Calculated properties

compound & space group & system & experimental value & functional & result \\
\hline
ZrMoWO$_8$ & Cm & - & - & GGA-PBEsol & minimum first-shell distance around O 1.760 Å; longest O bond length in the first coordination shell 1.819 Å \\
titanite-type CaGe$_2$O$_5$ & C2/c & pressurized to 8 GPa & - & MVS & effective mass of electrons 0.37 m₀ \\
Zr$_3$TaPt$_4$Pd$_8$ & I4/mmm & - & - & PET-OMat-S (machine-learned potential) & elastic constant C$_{44}$ 93.70 GPa; Hill-averaged Poisson ratio 0.313; v$_L$ (polycrystal) 4.718 km s⁻¹; transverse acoustic velocity v$_T$ in polycrystalline form 2.461 km s⁻¹; Debye temperature derived from elastic moduli 323.9 K \\
UCu$_2$Si$_2$ & I4/mmm & - & ordered moment 2 μB (for U, neutron powder diffraction) & HSE06 & density of states N(E) averaged over approximately E$_F$ ± 0.4 eV 0.296 states/eV per atom; largest single-site spin moment (m$_{max}$) 2.462 μ_B \\